TiVO4 (I-4m2, no. 119) by DFT-PBE => unit-cell parameter a 3.771 angstrom, lattice parameter c 9.576 angstrom, density ρ 3.970 g/cc, average nearest-neighbour interatomic distance 1.929 angstrom, minimum interatomic distance 1.922 angstrom
chalcopyrite CdGeP2 (I-42d) by DFT-PBEsol => unit-cell parameter a 5.716 angstrom, lattice parameter c 10.84 angstrom, density ρ 4.632 g/cc, average nearest-neighbour interatomic distance 2.387 angstrom, average distance d_avg from Cd to the 4 nearest atoms 2.539 angstrom; vs measured: a = 5.741, c = 10.775 Å (chalcopyrite, 298 K), density 4.48 g/cm³ (chalcopyrite)
Bi2S3 (R-3m), Sb substituting for S (3-fold site), 16.7% Sb by r2SCAN+D3(BJ) => unit-cell parameter a 4.014 angstrom, lattice parameter c 28.86 angstrom, average distance from the dopant site to its 3 nearest neighbors 2.990 angstrom, volumetric strain based on volume per atom 2.930 %
NbTa3O8 (P4/mmm, no. 123), Sc substituting for Nb, 1 out of 4 by DFT-PBE => unit-cell parameter a 3.542 angstrom, lattice parameter c 10.01 angstrom, average distance from the dopant site to its 8 nearest neighbors 2.229 angstrom, volumetric strain based on volume per atom -0.044 %
TiNb3Mo2C3 (P3m1, no. 156), N substituting for C (next to 3 Mo and 3 Nb), 16.7% N doping by DFT-r2SCAN => unit-cell parameter a 3.091 angstrom, lattice parameter c 14.46 angstrom, average distance from the dopant site to its 6 nearest neighbors 2.135 angstrom, volumetric strain based on volume per atom -0.333 %
CdZn4S5 (R3m, no. 160) by DFT-PBEsol => unit-cell parameter a 3.841 angstrom, lattice parameter c 47.58 angstrom, density ρ 4.377 g/cc, average nearest-neighbour interatomic distance 2.335 angstrom, minimum interatomic distance 2.311 angstrom
BaHCl, (100)-oriented slab, thickness: approx. 9 Å by DFT-PBEsol => unit-cell parameter a 4.344 angstrom, unit cell dimension b 7.092 angstrom, out-of-plane distance between the outermost atoms 6.546 angstrom
SrTiO3 (P4/mmm, no. 123), N substituting for O (site 2 of 2), 1-in-18 doping, with +1.5% equibiaxial strain parallel to (001) by DFT-PBEsol => unit-cell parameter a 3.954 angstrom, lattice parameter c 3.878 angstrom, average distance from the dopant site to its 2 nearest neighbors 1.941 angstrom, volumetric strain based on volume per atom 0.582 %
BaCu2As2, (101)-oriented slab, roughly 8 angstroms thick, using the ordered phase's crystallographic axes by DFT-PBEsol => unit-cell parameter a 4.208 angstrom, unit cell dimension b 11.97 angstrom, average nearest-neighbour interatomic distance 2.541 angstrom, out-of-plane distance between the outermost atoms 6.674 angstrom
Ga2Al2As3Sb (R3m) by DFT-PBE => unit-cell parameter a 4.156 angstrom, lattice parameter c 40.69 angstrom
HfNbCN (P-6m2, no. 187), B substituting for C, 1 out of 8 by DFT-PBEsol => unit-cell parameter a 3.111 angstrom, lattice parameter c 10.77 angstrom, average distance from the dopant site to its 6 nearest neighbors 2.252 angstrom, volumetric strain based on volume per atom 0.667 %
TaNb2CN2 (P3m1, no. 156), Zr substituting for Nb (next to 3 C and 3 N), 1 out of 8 by DFT-PBE => unit-cell parameter a 3.004 angstrom, lattice parameter c 8.642 angstrom, average distance from the dopant site to its 6 nearest neighbors 2.307 angstrom, volumetric strain based on volume per atom 1.181 %
CdI2-type PtO2, Br substituting for O, 1 out of 18 by PBE+D3(BJ) => unit-cell parameter a 3.168 angstrom, average distance from the dopant site to its 3 nearest neighbors 2.466 angstrom, volumetric strain based on volume per atom 11.56 %
MgTa2O6 (P4_2/mnm, no. 136) by DFT-PBEsol => unit-cell parameter a 4.728 angstrom, lattice parameter c 9.181 angstrom, density ρ 7.802 g/cc, average nearest-neighbour interatomic distance 1.991 angstrom, minimum interatomic distance 1.975 angstrom; vs measured: a = 4.713, c = 9.187 Å (trirutile)
Y2ScInN4 (R3m), C substituting for N (next to 3 In and 3 Y), 6.25% C by DFT-PBEsol => unit-cell parameter a 3.362 angstrom, lattice parameter c 32.27 angstrom, average distance from the dopant site to its 6 nearest neighbors 2.359 angstrom, volumetric strain based on volume per atom 0.716 %
TaAs2 (C2/m, no. 12), Nb substituting for Ta, 8.33% Nb doping by DFT-PBEsol => unit-cell parameter a 9.338 angstrom, unit cell dimension b 3.376 angstrom, lattice parameter c 7.754 angstrom, average distance from the dopant site to its 11 nearest neighbors 2.840 angstrom, volumetric strain based on volume per atom 0.005 %
GaAlN2 (Pmn2_1, no. 31), C substituting for N (next to 1 Al and 3 Ga), 1 out of 16 by DFT-PBEsol => unit-cell parameter a 3.146 angstrom, unit cell dimension b 5.465 angstrom, lattice parameter c 5.121 angstrom, average distance from the dopant site to its 4 nearest neighbors 1.954 angstrom, volumetric strain based on volume per atom 0.884 %
YSc4N5 (I4/m), O substituting for N (next to 4 Sc and 2 Y), 20% O by DFT-r2SCAN => unit-cell parameter a 7.260 angstrom, lattice parameter c 4.554 angstrom, average distance from the dopant site to its 6 nearest neighbors 2.337 angstrom, volumetric strain based on volume per atom -1.130 %
NiO (R-3m, no. 166), Fe substituting for Ni, 1 out of 14 by DFT-PBEsol => unit-cell parameter a 2.924 angstrom, lattice parameter c 7.140 angstrom, average distance from the dopant site to its 6 nearest neighbors 2.077 angstrom, volumetric strain based on volume per atom 0.740 %
Ti2ZrS3Se3 (P3m1) by rev-vdW-DF2 => unit-cell parameter a 3.535 angstrom, lattice parameter c 17.72 angstrom
rhombohedral BaTiO3 (R3m, no. 160), +1.2% biaxial strain in the (0001) plane by DFT-PBE => unit-cell parameter a 5.794 angstrom, lattice parameter c 7.042 angstrom; vs measured: unstrained BaTiO3 (R3m): a = 5.655, c = 6.955 Å (diffraction)
Ti2Pt2GeSi (P-4m2, no. 115) by DFT-PBE => unit-cell parameter a 4.198 angstrom, lattice parameter c 5.944 angstrom
WMoS3Se (Cm, no. 8) by PBE+D3(BJ) => unit-cell parameter a 12.37 angstrom, unit cell dimension b 3.188 angstrom, lattice parameter c 5.514 angstrom, density ρ 7.029 g/cc, average nearest-neighbour interatomic distance 2.421 angstrom, β angle of the conventional unit cell 98.56 °
PdGa5 (I4/mcm, no. 140), In substituting for Pd, 1 out of 4 by DFT-PBEsol => unit-cell parameter a 6.466 angstrom, lattice parameter c 10.22 angstrom, average distance from the dopant site to its 10 nearest neighbors 2.827 angstrom, volumetric strain based on volume per atom 4.910 %